crystal  symmetry  case  measured  functional  mean atomic volume [Å^3/atom]
Mg2TaPt4Si3  P-4m2  -  -  PET-OMat-S (machine-learned potential)  17.3
TiO2  Cmc21  -  TiO2 (P42/mnm): volume = 10.41 Å³/atom (diffraction)  PBEsol  24.0
RbCo3O6  C2/m  -2% (010) biaxial strain  -  SevenNet-l3i5 (machine-learned potential)  13.6
Ti4AuC2As  P-6m2  +3% uniaxial strain along [11-20]  -  SOGGA11  14.1